First-principles data

Ni10PdCo (space group Imm2), neutral Pd-on-Ni antisite defect (site 2 of 7), 36 atoms per supercell by BEEF-vdW => mean density of states in a window of roughly ±0.4 eV centred on EF 1.489 states/eV per atom, degree of spin polarisation around EF -71.32 %, total magnetic moment per cell 24.47 μ_B, max. atomic spin moment ms 1.787 μ_B
D022 NbPd3 (space group I4/mmm), Y substituting for Nb, 1 in 9 by DFT-PBEsol => mean density of states in a window of roughly ±0.4 eV centred on EF 0.476 states/eV per atom
Co3Y (space group C2/m) by DFT-r2SCAN => mean density of states in a window of roughly ±0.4 eV centred on EF 0.913 states/eV per atom, degree of spin polarisation around EF -55.59 %, max. atomic spin moment ms 1.873 μ_B [observed: Co3Y (R-3m): ordered moment = 0.4 μB (single crystal, for Co, polarised neutron diffraction)]
WMo5Al2 (space group P-4m2) by DFT-PBEsol => mean density of states in a window of roughly ±0.4 eV centred on EF 0.429 states/eV per atom
In8AuLa2 (space group P4/mmm), substitutional Gd on the La site, site fraction 1/8 by DFT-HSE06 => mean density of states in a window of roughly ±0.4 eV centred on EF 0.355 states/eV per atom, degree of spin polarisation around EF -0.25 %, total magnetic moment per cell 7.03 μ_B, max. atomic spin moment ms 7.215 μ_B
AgRh2Sc3 (space group P4/mmm), neutral Sc vacancy (13-fold site), 24 atoms per supercell by BLYP => mean density of states in a window of roughly ±0.4 eV centred on EF 0.635 states/eV per atom
Hf7ZrN8 (space group P-1) by DFT-HSE06 => mean density of states in a window of roughly ±0.4 eV centred on EF 0.272 states/eV per atom
Al3PtCa2 (space group R-3m), substitutional Mg on the Ca site, 25% Mg doping by HSE12s => mean density of states in a window of roughly ±0.4 eV centred on EF 0.348 states/eV per atom